Calculations on a neutral Si vacancy (9-fold site) in WRuSi (P31m) (27-atom cell, from the pure elements) with BLYP (remark: doubtful: it includes the strain energy of another functional's geometry) yield a defect formation energy of 1.05 eV. With PET-MAD-S 1.6 (machine-learned potential), we obtain for Ge substituting for Si in Ta2Si (I4/mcm) (1 in 8) a substitution energy of 0.82 eV. With HSE03, we obtain for CaBiS2F (P4/nmm) a calculated band gap of 1.08 eV. With WC, we obtain for the CuPt-ordered In0.5Al0.5P (11-20) surface (#160) (t_film = 4.0 Å) an ionization energy of 6.01 eV. Calculations on ordered In0.25Ga0.75Sb (#215) with PBE yield an energy of formation of -0.14 eV/atom. Calculations on the Al5NP4 (100) surface (#44) (t_film = 7.5 Å) with PBE yield a surface energy of 0.77 J/m2. Calculations on spinel Al2CdS4 (#227) with PET-OMat-S (machine-learned potential) yield a longitudinal speed of sound in a polycrystal of 5.815 km/s, a transverse speed of sound in a polycrystal of 2.885 km/s and an elastic Debye temperature of 355.7 K. With PBE, we obtain for a neutral B vacancy in Ni2B (#140) (Ni-rich case, periodic cell with 24 atoms) a defect formation energy of 0.35 eV. With LDA, we obtain for a neutral F interstitial in 2H-WSe2 (P63/mmc) (under +2.4% of biaxial strain in the (0001) plane, 24-atom cell, Se-rich) (remark: doubtful: it includes the strain energy of another functional's geometry) a defect formation energy of -0.66 eV. Calculations on ordered Ge0.5Sn0.5O2 (#4) with PBE yield an energy of formation of -1.45 eV/atom. Experiment gives Fe2MoB4 (Immm) a volume of 8.47 Å³/atom (diffraction). Calculations on Fe2MoB4 (#71) with SevenNet-0 (machine-learned potential) yield a volume of 8.3 Å³/atom. Calculations on In5GaAl4As2Sb8 (C2) with PET-OMAD-S (machine-learned potential) yield an energy of formation of -0.12 eV/atom.